Computed values

mBEEF run on NiCoRuV (Pmmm) (remark: doubtful) finished: net spin moment = 0.3 μB per atom
GGA-PBEsol run on IrRhCoCu (P3m1), spins parallel (remark: doubtful) finished: net spin moment = 0.7 μB per atom
HSE run on La5V2O12 (C2/m), spins ferromagnetic finished: net spin moment = 0.1 μB per atom
r²SCAN run on Mn2Pt5Co (P3m1), +1.5% biaxial strain in the (0001) plane finished: net spin moment = 1.4 μB per atom
GGA-PBEsol run on VTe (Cmcm), -1% biaxial strain in the (001) plane finished: net spin moment = 0.0 μB per atom
OFR2 run on ErZrCo2 (Fm-3m) finished: net spin moment = 1.0 μB per atom
ωB97X run on CrCuRb2Cl6 (P-3m1), spins parallel finished: net spin moment = 0.3 μB per atom
rVV10+SOC run on Fe3S4 (R-3m) (remark: doubtful) finished: net spin moment = 0.6 μB per atom; vs experiment: Fe3S4 (Fd-3m): net moment = 0.534 μB/atom (at 5 K, from the saturation magnetisation, on a powder of microcrystals)
PBEsol+SOC run on AlCo4Mn2Ge (P4/mmm) finished: net spin moment = 1.1 μB per atom
HSE run on wurtz-stannite FeCu2SiS4, spins up-up-down-down finished: net spin moment = 0.0 μB per atom
BEEF-vdW run on Ir3Fe (Pm-3m), +1.5% biaxial strain in the (111) plane finished: net spin moment = 0.0 μB per atom
SCAN run on AlB2-type MnB2 (P6/mmm), +3.38% shear strain between [1-100] and [0001] finished: net spin moment = 0.0 μB per atom; vs experiment: unstrained MnB2 (P6/mmm): saturation moment per atom = 0.19 μB (per Mn atom, corrected for Mn3B4 impurity)
HSE run on Mn2S3 (R-3c), -0.5% biaxial strain in the (0001) plane finished: net spin moment = 0.0 μB per atom
HSE run on CoLaSiP (P4/nmm) finished: net spin moment = 0.1 μB per atom
GGA-PBEsol run on Cd3Fe4Ge (P4/mmm), on the lattice of Fe4Al3Ge finished: net spin moment = 0.6 μB per atom
GGA-PBEsol run on NiCo3Mn3 (I4mm) (remark: not the ground state; doubtful) finished: net spin moment = 0.0 μB per atom
GGA-PBEsol run on Mn4Co8Pb3Si (R-3m) finished: net spin moment = 1.3 μB per atom
GGA-PBEsol run on PdMn (P4/mmm), +1.5% uniaxial strain along [001] finished: net spin moment = 0.0 μB per atom
MS0 run on Pt3Co (P4/nmm) finished: net spin moment = 0.6 μB per atom; vs experiment: Co0.25Pt0.75 (Pm-3m): saturation moment per atom = 0.61 μB
OFR2 run on Ni2FeMn3 (P4/mmm) finished: net spin moment = 2.0 μB per atom
GAM run on Ni3Cu3V2 (Pmmm) finished: net spin moment = 0.6 μB per atom
r²SCAN run on Au3Co (Pm-3m) (remark: not the ground state; doubtful) finished: net spin moment = 0.5 μB per atom
GGA-PBEsol run on Co4VHf3 (P4/mmm), +2% biaxial strain in the (001) plane, other dimensions held finished: net spin moment = 0.6 μB per atom
LDA run on RhRbCs3O4 (Cm) finished: net spin moment = 0.3 μB per atom